Calculated properties

Calculations on AuCoIn2Sn6 intermetallic [C2, No. 5] with PET-OMat-S (machine-learned potential) yield an E_form of -0.08 eV/atom.
With HSE06 hybrid DFT, we obtain for gold zinc tin selenide (Au2ZnSnSe4) [I-42m, No. 121] a theoretical E_gap of 0.00 eV.
With PBE+D3, we obtain for Se (elemental selenium) [C2/m, No. 12] (at a pressure of 2 GPa) an average vF of 6.406 10⁵ m/s.
With DFT (PBEsol), we obtain for gallium aluminum nitride (Ga3AlN4) [Pm, No. 6] (+2.4% strain applied along the [010] axis) a directionally averaged hole effective mass (harmonic mean) of 0.562 m_0, an energy relative to the unstrained structure of 5.603 meV per atom and a uniaxial tensile stress (negative in compression) of 6.790 GPa.
Calculations on glaserite-type Na3FeP2O8 with PBE+U yield a maximum local spin moment of 4.360 μB.
With DFT (PBEsol), we obtain for tin zirconium titanium oxide (Sn2ZrTiO6) [Pmm2, No. 25] an E_form of -2.45 eV/atom.
With rSCAN, we obtain for cesium rubidium zirconium fluoride (CsRbZrF6) [P-3m1, No. 164] a theoretical E_gap of 7.66 eV.
Calculations on CdS (cadmium(II) sulfide) [F-43m, No. 216] (lattice parameters set to CdSe values) with DFT (PBEsol) yield a ν_VRH of 0.246, an aggregate compressional wave velocity VP of 3.695 km/s, a speed of sound (shear waves, polycrystal) of 2.144 km/s and an elastic Debye temperature θD of 232.7 K. When unstrained CdS (P63mc) is measured, the Poisson's ratio is 0.364 (isotropic average of measured elastic constants) and the Debye temperature is 219 K. When unstrained CdS (hexagonal, point group 6mm, P63mc) is measured, the longitudinal speed of sound is 4500 m/s (single crystal, extensional mode) and the transverse speed of sound is 1800 m/s (single crystal, shear mode).
With r2SCAN meta-GGA, we obtain for a sheet of VWS2Se2 (on the lattice of NbWS2Se2) a theoretical E_gap of 0.00 eV.
Calculations on CdHgZn2S4 [Cm] with AM05 yield a bulk elastic modulus of 64 GPa.
With DFT (PBEsol), we obtain for cubic monostrontium ruthenate [Pm-3m, No. 221] (at a pressure of 5 GPa) a density ρ of 6.776 g/cm3, a mean distance to the closest neighbouring atom of 2.096 angstrom and a minimum distance from Ru to any other atom of 1.935 angstrom. Measurements on SrRuO3 (orthorhombic, Pnma) at ambient pressure find a density of 6.484 g/cm³.
With GFN1-xTB (tight binding), we obtain for MoSeS (molybdenum sulfoselenide) [C2/m, No. 12] (biaxially strained by +1% in the (100) plane) (remark: doubtful: it relaxed to a cell whose proportions differ from the given one's by over 8%) an energy relative to the unstrained structure of 1.996 meV per atom and a mean in-plane normal stress in the tension-positive convention of 1.644 GPa.
Calculations on As1 Ga6 P5 [Cm, No. 8] with r2SCAN meta-GGA yield a theoretical min. direct gap of 1.822 eV.
Calculations on strontium lead tin oxide (SrPbSn2O6) [Amm2, No. 38] (+3% strain applied along the [010] axis) with DFT (PBE) yield an atomic volume of 14.2 Å³ per atom.
Calculations on Mg3Zn5O8 [Cm] (-0.5% uniaxial strain along [100]) with WC yield a theoretical min. direct gap of 1.435 eV.
With DFT (PBE), we obtain for cubic strontium difluoride [Fm-3m, No. 225] an ε(0) of 7.8. In experiments on it, the static permittivity is 6.48.
With DFT (PBEsol), we obtain for LiAgCu intermetallic [Imma, No. 74] (remark: without LO-TO splitting) an ω_max(Γ) of 348 1/cm.
Calculations on MnTi2SnO6 [R3] (+2% biaxial strain in the (0001) plane) with DFT (PBEsol) yield an a of 5.461 angstrom, a c-axis lattice parameter of 13.47 angstrom, a density ρ of 5.234 g/cm3, a mean distance to the closest neighbouring atom of 1.975 angstrom, a minimum first-shell distance around Ti of 1.868 angstrom and a maximum distance from Ti to its first-shell neighbors of 2.111 angstrom.
With DFT-LDA, we obtain for Mg4ReGa [F-43m] a density of states N(E) averaged over approximately EF ± 0.2 eV of 0.949 states/eV per atom.
Calculations on barium scandium niobium oxide (Ba2ScNbO6) [Amm2, No. 38] with DFT (PBE) yield a density ρ of 5.774 g/cm3, a mean distance to the closest neighbouring atom of 2.151 angstrom, an a of 8.322 angstrom, a b-axis length of 5.916 angstrom, a c-axis lattice parameter of 5.942 angstrom and an average Sc-site bond length (6 nearest neighbors) of 2.140 angstrom.
Calculations on C2 Pb1 Si1 [P3m1, No. 156] (P3m1 chemical order, 38% hetero-pairs) with PET-OMat-S (machine-learned potential) yield an E_form of 0.85 eV/atom.
Calculations on hexagonal close-packed magnesium metal (at a pressure of 8 GPa) with r2SCAN meta-GGA (remark: without LO-TO splitting) yield an ω_max(Γ) of 334 1/cm. As measured, Mg (hcp, P63/mmc) at ambient pressure has a highest zone-centre phonon of 7.23 THz (290 K, Γ3+ mode, from force-constant fit to measured phonon data).
With DFT-LDA, we obtain for copper niobium oxide (CuNbO3) [R-3c, No. 167] (-2.4% strain applied along the [1-100] axis) an atomic volume of 10.6 Å³ per atom. Experiment gives unstrained CuNbO3 (C2/m) a volume of 13.54 Å³/atom (diffraction).
With DFT-LDA, we obtain for Mg4 O8 Si1 Sn1 [P3m1, No. 156] (+1% strain applied along the [0001] axis) an atomic volume of 11.1 Å³ per atom.